[SevenNet-0 (machine-learned potential)] hexagonal antiperovskite Ba3LiN: cell volume per atom = 41 A^3/atom
[DFT (PBE)] Bi2SnInAu2 [R3m], As_Bi defect (site 1 of 2), 12.5% As-doped: DOS within ~0.4 eV of EF = 0.410 states/eV per atom
[r2SCAN+SOC] LaSr3Si8 [R32], Ga_Si defect (site 1 of 2), site fraction 1/16 (remark: doubtful: it includes the strain energy of another functional's geometry): substitution energy E_sub = -0.4 eV
[DFT (r2SCAN)] SnGe2O6 [C2], Ag substituting for Sn, 1 in 4: net spin magnetic moment per cell = 1 μ_B, maximum spin magnetic moment on a single atom = 0.320 μ_B
[r2SCAN+D3(BJ)] ordered BiSI0.5Cl0.5 [Pmn2_1]: average distance between I and its 2 nearest neighbours = 3.197 Å
[vdW-DF-C09] CoAgSrAs2 (100) [P4/nmm], 8.7 Å thin film (remark: doubtful: it includes the strain energy of another functional's geometry): surface energy σ = 1.2 J m⁻²
[DFT (PBEsol)] Ti2ZrC (11-20) [P6_3/mmc], 7.6 Å thin film: nearest-neighbor distance averaged over all atoms = 2.247 Å, film thickness (nucleus to nucleus) = 5.935 Å, separation of the closest pair of atoms = 1.995 Å
[PBEsol+D3(BJ)] Cu2SrO2 [I4_1/amd], N_O defect, 25% N-doped (remark: doubtful: the moment doesn't fit the electron count, so bands are partly filled on this k-mesh): net spin magnetic moment per cell = 0.781 μ_B, maximum spin magnetic moment on a single atom = 0.138 μ_B
[DFT (r2SCAN)] Cu2SrSb2 [P4/nmm]: cell volume per atom = 22 A^3/atom
[MACE-MPA-0 (machine-learned potential)] NbTaSe8I [I422]: enthalpy of formation = -0.6 eV per atom
[DFT (PBE)] iron(III) sulfide (0001) [R-3c], 11.7 Å thin film (remark: doubtful): nearest-neighbor distance averaged over all atoms = 2.185 Å, film thickness (nucleus to nucleus) = 10.85 Å, separation of the closest pair of atoms = 2.079 Å
[DFT (PBEsol)] rubidium oxide [R-3m]: calculated minimum direct band gap = 0.537 eV
[hybrid DFT (HSE06)] TiPbBa2O6 [Cm], V_Ba^× defect, supercell of 30 atoms (remark: doubtful: the moment doesn't fit the electron count, so bands are partly filled on this k-mesh): calculated widest band gap in the vicinity of the Fermi level = 0.943 eV, calculated highest occupied to lowest unoccupied eigenvalue gap = 0.000 eV, net spin magnetic moment per cell = 0.999 μ_B, maximum spin magnetic moment on a single atom = 0.403 μ_B
[PBE+rVV10L] AlGa2As3 (010) [Imm2], 18.1 Å thin film (remark: doubtful: it includes the strain energy of another functional's geometry): surface energy σ = 0.7 J m⁻²
[DFT (PBE)] PdPtCo2 [Pmmm]: cell volume per atom = 13 A^3/atom
[MACE-MPA-0 (machine-learned potential)] potassium bismuthate [R-3]: bulk elastic modulus = 45 GPa
[DFT (r2SCAN)] ordered Na0.5Li0.5BaPdH3 [P-3m1]: directionally averaged hole effective mass (harmonic mean) = 0.633 m_0
[DFT (PBE)] VMn [Pm-3m]: DOS within ~0.2 eV of EF = 0.374 states/eV per atom, mean Fermi velocity ⟨vF⟩ = 4.799 10⁵ m/s
[vdW-DF-C09] ZrSrTe6 [Amm2], 2D form, 2 layers thick: DOS within ~0.2 eV of EF = 0.380 states/eV per atom
[SevenNet-0+D3(BJ) (machine-learned potential)] BiTeCl [P63mc], sheet, 2 layers: cleaving energy = 0.3 J m⁻²
[DFT (r2SCAN)] carbon [R-3m], 2D form, 1 ML: work function = 4.3 eV [measured: C (P63/mmc): work function 4.8 eV (film, 7 layers, Kelvin probe force microscopy in ultra-high vacuum)]
[DFT (PBE)] Ga2InAs3 (100) [Imm2], 6.1 Å thin film: electron affinity χ = 4.4 eV
[PET-MAD-S 1.6 (machine-learned potential)] niobium phosphide [I4_1md], V_P^× defect, supercell size: 36 atoms, chemical potential limit: P-rich: ΔEf = 3.9 eV
[hybrid DFT (HSE06)] Cd2PI [P3m1], V_Cd^× defect (4-fold site), supercell of 36 atoms (remark: doubtful): net spin magnetic moment per cell = 2 μ_B